DFT results

tetragonal Mn2CuCoSe4 (space group #111); r²SCAN (remark: doubtful: it includes the strain energy of another functional's geometry); ΔEf: -0.43 eV atom⁻¹
cubic Fe5Co3 (space group #229); LDA; mean density of states in a window of roughly ±0.4 eV centred on EF: 0.861 states/eV per atom; degree of spin polarisation around EF: -36.43 %; maximum local spin moment: 2.601 Bohr magnetons; spin-orbit-induced magnetic anisotropy energy (positive for an easy axis): 0.000 meV atom⁻¹; magnetocrystalline anisotropy energy density (positive for an easy axis): 0.000 MJ/m³; orbital magnetic moment of the most magnetic element: 0.057 Bohr magnetons
hexagonal YPd2Si(10-10) surface (space group #194), 3.7 Å film; HISS; E_vac − EF: 3.52 eV
trigonal strontium zinc oxide (SrZnO2) (space group #152); vdW-DF2; calculated maximum bandgap in the neighbourhood of the Fermi energy: 2.318 eV; calculated gap between the highest occupied and lowest unoccupied levels: 2.318 eV [experiment: SrZnO2 (Pnma): band gap 3.95 eV (nanostructure, optical absorption edge)]
La2Al2Se (space group R-3m); GGA-PBEsol; lowest zone-center optical phonon frequency (negative if imaginary): 103.5 1/cm
2H-tungsten ditelluride; GW (G0W0 from HSE06); calculated maximum bandgap in the neighbourhood of the Fermi energy: 1.204 eV; calculated gap between the highest occupied and lowest unoccupied levels: 1.204 eV [experiment: WTe2 (1T', 6-layer polytype): band gap 0.06 eV (quantum spin Hall monolayer on bilayer graphene/6H-SiC, ARPES)]
tetragonal CsClF (space group #139); PET-MAD-S 1.6+D3(BJ) (machine-learned potential); arithmetic mean of the Voigt and Reuss shear moduli: 9.55 GPa; E_VRH: 25.09 GPa; C11: 30.06 GPa; C12: 19.47 GPa; C13: 12.10 GPa; C33: 57.79 GPa
Sr2MgPd3Ge4 (space group P-4m2); GGA-PBEsol; mean density of states in a window of roughly ±0.4 eV centred on EF: 0.481 states/eV per atom
tetragonal TaSiGe2 (space group #115); BEEF-vdW (remark: doubtful: the cell and its end members may not have kept one structure); alloy formation enthalpy from the F-43m parent compounds SiGe and TaGe: 152.1 meV atom⁻¹
tetragonal europium hydride chloride (EuHCl) (space group #129); vdW-DF2; net magnetic moment μ: 2.33 μ_B/atom
tetragonal gadolinium oxychloride (GdOCl) (space group #129); HSE; calculated maximum bandgap in the neighbourhood of the Fermi energy: 6.148 eV; calculated gap between the highest occupied and lowest unoccupied levels: 6.148 eV; maximum local spin moment: 6.935 Bohr magnetons
post-perovskite magnesium metagermanate, Au_Mg defect, 1 in 6; GGA-PBEsol; net spin magnetization integrated over the cell: 1 Bohr magnetons; maximum local spin moment: 0.489 Bohr magnetons